Simulation summary

According to GGA-PBEsol, Ti substituting for V (site 1 of 5) in V11Ru in C2/m (1 in 22) has a near-Fermi-level density of states (DOS, window half-width ≈ 0.4 eV) of 1.355 states/eV per atom.

At the GGA-PBEsol level, trigonal U2AsN2 in P-3m1 shows a near-Fermi-level density of states (DOS, window half-width ≈ 0.4 eV) of 1.699 states/eV per atom, a spin polarisation near the Fermi level of 56.50 % and a maximum site-projected spin moment of 1.037 μ_B. In the lab, it shows an ordered moment of 1.6 μB (for U, at 4 K, by neutron diffraction).

According to DFT-LDA, tetragonal NiAl2 in I4/mmm has a near-Fermi-level density of states (DOS, window half-width ≈ 0.4 eV) of 0.387 states/eV per atom.

According to N12, monoclinic InGa2B2Sb5 in Cm has a near-Fermi-level density of states (DOS, window half-width ≈ 0.4 eV) of 0.132 states/eV per atom.

At the optB88-vdW level, a substitutional cadmium impurity at the zinc site (Cd(Zn)) in tetragonal Ir3Zn in I4/mmm (1 out of 8) shows a near-Fermi-level density of states (DOS, window half-width ≈ 0.4 eV) of 0.636 states/eV per atom.

According to AM05, LaPt2Zn2 in P2/m has a near-Fermi-level density of states (DOS, window half-width ≈ 0.4 eV) of 0.477 states/eV per atom.

According to GGA-PBEsol, tetragonal SrAg6As2 in P4/mmm has a near-Fermi-level density of states (DOS, window half-width ≈ 0.4 eV) of 0.321 states/eV per atom.

According to r2SCAN meta-GGA, orthorhombic Ca2MnNi3As4 in C222 has a near-Fermi-level density of states (DOS, window half-width ≈ 0.4 eV) of 0.400 states/eV per atom, a spin polarisation near the Fermi level of 13.45 % and a maximum site-projected spin moment of 3.702 μ_B.

According to GGA-PBEsol, a neutral tin-on-rhodium antisite defect (Sn(Rh)) in orthorhombic RhPtPdSn in Pmmm (cell size N_atoms = 32) has a near-Fermi-level density of states (DOS, window half-width ≈ 0.4 eV) of 0.551 states/eV per atom.

At the rVV10 level, trigonal TaSn4S7Se3 in P3m1 shows a near-Fermi-level density of states (DOS, window half-width ≈ 0.4 eV) of 0.215 states/eV per atom.

At the r2SCAN meta-GGA level, triclinic Hf3Ta2S2Se8 in P1 shows a near-Fermi-level density of states (DOS, window half-width ≈ 0.4 eV) of 0.282 states/eV per atom.

At the r2SCAN meta-GGA level, a neutral cobalt-on-palladium antisite defect (Co(Pd)) in tetragonal Sc3Co2Pd in P4/mmm (cell size N_atoms = 24) shows a near-Fermi-level density of states (DOS, window half-width ≈ 0.4 eV) of 0.399 states/eV per atom, a spin polarisation near the Fermi level of 30.04 %, a net spin magnetisation per cell of 3.472 μ_B and a maximum site-projected spin moment of 1.339 μ_B.

According to BEEF-vdW, a substitutional phosphorus impurity at the sulfur site (P(S)) (next to 1 Mo and 2 W) in orthorhombic SnW2MoS8 in Pmm2 (1 out of 16) has a near-Fermi-level density of states (DOS, window half-width ≈ 0.4 eV) of 0.299 states/eV per atom.

According to GGA-PBEsol, a neutral Sn vacancy (11-fold site) in Ca2Pd3Sn2 in R3m (28-atom cell) has a near-Fermi-level density of states (DOS, window half-width ≈ 0.4 eV) of 0.491 states/eV per atom.

At the r2SCAN meta-GGA level, a neutral gallium-on-copper antisite defect (Ga(Cu)) in tetragonal Pd6CuGa in P4/mmm (cell size N_atoms = 32) shows a near-Fermi-level density of states (DOS, window half-width ≈ 0.4 eV) of 0.831 states/eV per atom.

At the r2SCAN+D3(BJ) level, neutral interstitial hydrogen (H(i)) in orthorhombic NbMoS2Se2 in Pmm2 (cell size N_atoms = 24) shows a near-Fermi-level density of states (DOS, window half-width ≈ 0.4 eV) of 0.350 states/eV per atom.